Calculated properties

| compound | symmetry | case | experiment | theory | remark | result |
|---|---|---|---|---|---|---|
| AcO<sub>6</sub>ScW | P312 | - | - | HSE06 | - | calculated lowest direct bandgap 4.817 eV |
| Ba<sub>2</sub>Nb<sub>2</sub>O<sub>7</sub> | C2/m | +1.5% [010] uniaxial strain | - | LDA | - | calculated lowest direct bandgap 4.227 eV |
| Ba<sub>2</sub>LaNbO<sub>6</sub> | I4/m | - | - | WC | - | calculated lowest direct bandgap 3.269 eV |
| w-AlN | - | (11-20) in-plane biaxial strain of -1.6% | unstrained AlN (hexagonal, P63mc): band gap 6.28 eV (0 K) | r2SCAN | - | calculated lowest direct bandgap 5.051 eV |
| CdHfN<sub>2</sub> | R-3m | (0001) in-plane biaxial strain of -0.8% | - | r2SCAN | - | calculated lowest direct bandgap 2.565 eV |
| GeO<sub>4</sub>Zn<sub>2</sub> | I-42d | keeping the Zn<sub>2</sub>SiO<sub>4</sub> lattice | unstrained GeO4Zn2 (willemite, R-3): band gap 4.6 eV | PBEsol | - | calculated lowest direct bandgap 2.107 eV |
| Ba<sub>2</sub>In<sub>2</sub>O<sub>5</sub> | P4/mmm | keeping the Ba<sub>2</sub>Sc<sub>2</sub>O<sub>5</sub> lattice | Ba2In2O5 (Ima2): optical gap 2.94 eV (at an unstated temperature, by diffuse reflectance spectroscopy, on a polycrystal) | HSE06 | - | calculated lowest direct bandgap 2.543 eV |
| CuFr<sub>5</sub>O<sub>2</sub>Po | P4/mmm | +1.5% [110] uniaxial strain | - | PBEsol | doubtful: the gap is so narrow that the bands may be crossed or inverted | calculated lowest direct bandgap 0.151 eV |
| BSe | R-3m | -2% biaxial strain in the (0001) plane | - | r²SCAN+D3(BJ) | - | calculated lowest direct bandgap 3.501 eV |
| hafnon (HfO<sub>4</sub>Si) | - | +2% equibiaxial strain in (110), other strain components zero | - | r²SCAN0 | - | calculated lowest direct bandgap 8.633 eV; strain energy E<sub>s</sub> 15.09 meV atom⁻¹; average of the two in-plane principal stresses (tension taken as positive) 10.91 GPa |
| HfSe3 | P21/m | -0.5% biaxial strain in the (001) plane | - | HSE06+D3(BJ) | - | calculated lowest direct bandgap 0.947 eV; strain energy E<sub>s</sub> 0.656 meV atom⁻¹; average of the two in-plane principal stresses (tension taken as positive) -0.777 GPa |
| BaMgOPo | P6<sub>3</sub>mc | (0001) in-plane biaxial strain of +3% | - | HSE06 | - | calculated lowest direct bandgap 2.612 eV; strain energy E<sub>s</sub> 12.85 meV atom⁻¹; average of the two in-plane principal stresses (tension taken as positive) 2.331 GPa |